Calculated properties

According to PW91, monoclinic InAuAlAs3 (Cm) has a density of states within about 0.2 eV of the Fermi level of 0.463 states/eV per atom.

According to DFT-PBEsol, tetragonal CaMnBi2 (P4/nmm) (sheared by +4.5% between the [110] and [001] axes) (remark: not the ground state) has a density of states within about 0.2 eV of the Fermi level of 0.675 states/eV per atom, a spin polarisation near the Fermi level of -16.96 % and a largest spin moment on one atom of 3.634 μB. When CaMnBi2 (P4/nmm) is measured, the ordered moment is 3.73 μB (for Mn, at 10 K, by neutron diffraction, on a powder).

At the r2SCAN+rVV10 level, orthorhombic ordered LaNiGa1.5Al0.5 (Amm2) shows a density of states within about 0.2 eV of the Fermi level of 0.614 states/eV per atom.

According to DFT (LDA), orthorhombic MoNbO4 (Cmmm) has a density of states within about 0.2 eV of the Fermi level of 0.582 states/eV per atom.

At the DFT-PBE level, rhombohedral Ti3AlO6 (R3) (using the Ti3GaO6 cell parameters) shows a density of states within about 0.2 eV of the Fermi level of 0.571 states/eV per atom, a spin polarisation near the Fermi level of 23.52 % and a largest spin moment on one atom of 0.580 μB.

According to WC, Sr2PtO2S2 (Imm2) (remark: doubtful) has a density of states within about 0.2 eV of the Fermi level of 0.129 states/eV per atom.

At the DFT-PBE level, L10 NiFe (P4/mmm) shows a density of states within about 0.2 eV of the Fermi level of 0.630 states/eV per atom, a mean Fermi velocity of 4.585 10⁵ m/s, a spin polarisation near the Fermi level of -46.48 % and a largest spin moment on one atom of 2.646 μB. In experiments on Fe0.5Ni0.5 (alloy, Fm-3m), the ordered moment is 2.54 μB (single crystal, for Fe, 300 K, disordered, neutron scattering).

At the DFT-PBE level, face-centered cubic molybdenum shows a density of states within about 0.2 eV of the Fermi level of 1.314 states/eV per atom and a mean Fermi velocity of 5.263 10⁵ m/s.

According to DFT-PBEsol, ZrCoH3 (Cmcm) has a density of states within about 0.2 eV of the Fermi level of 0.492 states/eV per atom.

According to revPBE, orthorhombic RuFe5Pt2 (Cmmm) (sheared by +0.75% between the [100] and [010] axes) has a density of states within about 0.2 eV of the Fermi level of 1.303 states/eV per atom, a spin polarisation near the Fermi level of -13.98 % and a largest spin moment on one atom of 2.829 μB.

According to DFT (LDA), orthorhombic ordered Cd0.5Zn0.5S0.75Te0.25 (Pmmm) has a density of states within about 0.2 eV of the Fermi level of 0.168 states/eV per atom.

According to DFT-r2SCAN, Fe3Pt5 (Pm) has a density of states within about 0.2 eV of the Fermi level of 0.687 states/eV per atom, a spin polarisation near the Fermi level of -44.79 % and a largest spin moment on one atom of 3.239 μB.

According to DFT-PBEsol, orthorhombic PtNiSi2 (Pmc2_1) (under biaxial strain of -1% in the (010) plane) has a density of states within about 0.2 eV of the Fermi level of 0.249 states/eV per atom.

At the DFT-PBEsol level, orthorhombic Ag3Cu2NiSn2 (Pmm2) (-1.5% (010) biaxial strain, out-of-plane dimension fixed) shows a density of states within about 0.2 eV of the Fermi level of 0.333 states/eV per atom and a mean in-plane stress, positive in tension of -4.439 GPa.

At the DFT (LDA) level, tetragonal Ce2RuFeSi2 (P-4m2) (remark: doubtful) shows a density of states within about 0.2 eV of the Fermi level of 1.635 states/eV per atom and a spin polarisation near the Fermi level of 13.29 %.

According to DFT-PBE, cubic Rb2CrF6 (Fm-3m) (under biaxial strain of +1% in the (001) plane) (remark: doubtful: the average over energy may be far from the value at the Fermi level itself, and can even change the other way) has a density of states within about 0.2 eV of the Fermi level of 0.834 states/eV per atom.

According to WC, cubic Sr2SmIn (Fm-3m) has a density of states within about 0.2 eV of the Fermi level of 3.437 states/eV per atom, a mean Fermi velocity of 0.691 10⁵ m/s, a spin polarisation near the Fermi level of 82.72 % and a largest spin moment on one atom of 5.942 μB.

According to DFT-r2SCAN, hexagonal TiWGe (P-62m) (under biaxial strain of +1% in the (11-20) plane) has a density of states within about 0.2 eV of the Fermi level of 0.782 states/eV per atom, an energy relative to the unstrained cell of 2.108 meV/atom and a mean in-plane stress, positive in tension of 2.047 GPa.

At the DFT-PBE level, hexagonal ScHf3 (P6_3/mmc) (under uniaxial strain of -1.6% in the [0001] direction) shows a density of states within about 0.2 eV of the Fermi level of 0.716 states/eV per atom, an energy relative to the unstrained cell of 2.929 meV/atom and a uniaxial stress, positive in tension of -2.578 GPa.

According to DFT (LDA), cubic lithium arsenide (Pm-3m) has a density of states within about 0.2 eV of the Fermi level of 0.461 states/eV per atom.

According to DFT (LDA), trigonal PbSi3C3Sn (P3m1) (under biaxial strain of +1.6% in the (0001) plane) (remark: doubtful: the k-mesh, or the interpolation on it, may be too coarse) has a density of states within about 0.2 eV of the Fermi level of 0.236 states/eV per atom.

According to DFT-PBEsol, monoclinic ordered Sr0.5Ca0.5Hg2Bi2 (P2/m) (using the SrCaCd4Bi4 cell parameters) (remark: doubtful) has a density of states within about 0.2 eV of the Fermi level of 0.151 states/eV per atom.

At the WC level, orthorhombic Ag3In3Au2 (Pmm2) (at 4 GPa) shows a density of states within about 0.2 eV of the Fermi level of 0.248 states/eV per atom.

At the DFT (LDA) level, CuS (P42/mmc) (at 5 GPa) shows a density of states within about 0.2 eV of the Fermi level of 0.345 states/eV per atom and a mean Fermi velocity of 6.924 10⁵ m/s.

At the PW91 level, Hf3TiN4 (Cmmm) shows a density of states within about 0.2 eV of the Fermi level of 0.377 states/eV per atom.

According to rev-vdW-DF2, hexagonal copper(II) selenide (P6_3/mmc) (optimized from the NiAs prototype) has a density of states within about 0.2 eV of the Fermi level of 0.569 states/eV per atom and a mean Fermi velocity of 6.218 10⁵ m/s.

According to DFT (LDA), orthorhombic ordered Sn0.5Si0.5Ge2Pb (Amm2) (+1.5% (010) biaxial strain, out-of-plane dimension fixed) (remark: doubtful: the average over energy may be far from the value at the Fermi level itself, and can even change the other way) has a density of states within about 0.2 eV of the Fermi level of 0.072 states/eV per atom.

According to DFT-PBE, orthorhombic Lu3Pt2PdBi3 (Imm2) (remark: doubtful) has a density of states within about 0.2 eV of the Fermi level of 0.063 states/eV per atom.

According to rev-vdW-DF2, TiReS4 (P-6m2) (on the lattice of WReS4) has a density of states within about 0.2 eV of the Fermi level of 0.729 states/eV per atom, a spin polarisation near the Fermi level of 23.69 % and a largest spin moment on one atom of 0.429 μB.

According to DFT-PBE, rhombohedral Sr2Zn4TlIn (R-3m) has a density of states within about 0.2 eV of the Fermi level of 0.348 states/eV per atom.

According to DFT-PBEsol, orthorhombic GeSiCSn (Pmm2) (at 20 GPa) has a density of states within about 0.2 eV of the Fermi level of 0.218 states/eV per atom and a mean Fermi velocity of 9.220 10⁵ m/s.

According to DFT-PBEsol, trigonal In2GaSbAs2 (P3m1) has a density of states within about 0.2 eV of the Fermi level of 0.080 states/eV per atom.